- Sr2MnO3 in Immm: GGA-PBEsol mean atomic volume 14.2 Å^3/atom
- orthorhombic Y4AsBiSb2 in Cmmm: MACE-MPA-0 (machine-learned potential) mean atomic volume 29.1 Å^3/atom
- alarsite (aluminum arsenate), under biaxial strain of +1.5% in the (0001) plane, other dimensions fixed: DD-RSH-CAM calculated direct gap Eg,dir 9.508 eV
- cubic Ca4Au4BiSb3 in P-43m: GGA-PBEsol density of states N(E) averaged over approximately EF ± 0.4 eV 0.104 states/eV per atom, isotropic shear modulus μ (Hill approximation) 30.58 GPa, Hill-averaged Young's modulus 79.14 GPa, stiffness matrix element C11 101.2 GPa, stiffness matrix element C12 45.37 GPa, stiffness matrix element C44 32.51 GPa
- hexagonal Nb3In in P63/mmc: HSE density of states N(E) averaged over approximately EF ± 0.2 eV 0.848 states/eV per atom
- magnesium aluminate spinel in Fd-3m: RPA@r2SCAN formation energy from the elements -3.36 eV/atom [observed: formation enthalpy = -2299 kJ/mol (298 K, NIST-JANAF thermochemical tables)]
- Li in Im-3m: GGA-PBEsol density of states N(E) averaged over approximately EF ± 0.2 eV 0.481 states/eV per atom, ⟨vF⟩ 8.370 10⁵ m/s, Drude plasma energy ħω_p averaged over directions 6.728 eV, mean ρ0 × λ over crystal directions 9.393 10⁻¹⁶ Ω m² [observed: plasma energy = 6.4 eV (by fitting optical data)]
- tetragonal Ti2ZrNi in P4/mmm, keeping the Ti2NbNi lattice: GGA-PBEsol nearest-neighbor distance averaged over all atoms 2.630 angstrom, avg. NN distance at the Zr site (14 neighbors) 2.936 angstrom
- AgSn2 in Fm-3m, +1.6% biaxial strain in the (111) plane: HSE (remark: doubtful) elastic strain energy 0.453 meV atom⁻¹
- orthorhombic Na2CaCl4 in Cmmm: LAK formation energy from the elements -2.42 eV/atom
- trigonal Ni2Ga2Sn in P-3m1, ε_biax = -3% in the (0001) plane: r²SCAN (remark: without LO-TO splitting) highest Γ-point phonon frequency 250 1/cm
- tetragonal Cu3BiTe4 in I4/mmm: PET-OMat-S (machine-learned potential) K0 62 GPa